trigonal CNVW (space group P3m1, No. 156) by revTPSS (remark: doubtful: it includes the strain energy of another functional's geometry) => formation energy -0.4 eV per atom
CeCo₂Si₂ (space group I4/mmm) by DFT (PBEsol) => calculated band gap 0.0 eV; vs lab value: band gap = 0 eV (a metal, no gap)
La2CoCuSi4 (space group Amm2) by MACE-MPA-0 (machine-learned potential) => formation energy -0.7 eV per atom
trigonal InO<sub>3</sub>Si (space group P-31m, No. 162), uniaxially strained by -3% along [1-100], zero transverse strain by TASK => electron effective mass 0.41 electron masses
tetragonal RuSn<sub>5</sub>U (space group P4/mmm, No. 123) by LDA (VWN) => magnetic moment 0.3 μB per atom
orthorhombic AgC<sub>4</sub>P<sub>3</sub> (space group Ima2, No. 46) by rev-vdW-DF2 => formation energy 0.9 eV per atom
monoclinic MnNa<sub>2</sub>O<sub>4</sub>Sn (space group P2/m, No. 10), spin-polarized, FM by r2SCAN-L => magnetic moment 0.6 μB per atom
stishovite (O<sub>2</sub>Si) by r2SCAN meta-GGA => volume 8 Å³ per atom; vs lab value: volume = 7.77 Å³/atom (300 K, diffraction)
monoclinic AuGeInS<sub>2</sub>Se<sub>2</sub> (space group C2, No. 5) by r2SCAN meta-GGA => volume 25 Å³ per atom
Cu6Ge (space group R-3m) by r2SCAN meta-GGA => volume 12 Å³ per atom
tetragonal Li<sub>2</sub>MgS<sub>4</sub>Ti (space group I-4, No. 82) by PET-MAD-S 1.6 (machine-learned potential) => shear modulus (Hill average) 13.07 GPa, Young's modulus (Hill average) 35.32 GPa, elastic constant C11 50.29 GPa, elastic constant C12 31.66 GPa, elastic constant C13 35.68 GPa, elastic constant C33 50.91 GPa
rock-salt InAs (space group Fm-3m) by r2SCAN meta-GGA => density 6.866 g/cm³, mean distance to the nearest neighbour 2.842 Å, lattice constant a 5.683 Å, mean distance from the As site to its 6 nearest neighbours 2.842 Å; vs lab value: InAs (cubic, F-43m): density = 5.67 g/cm³ (298 K)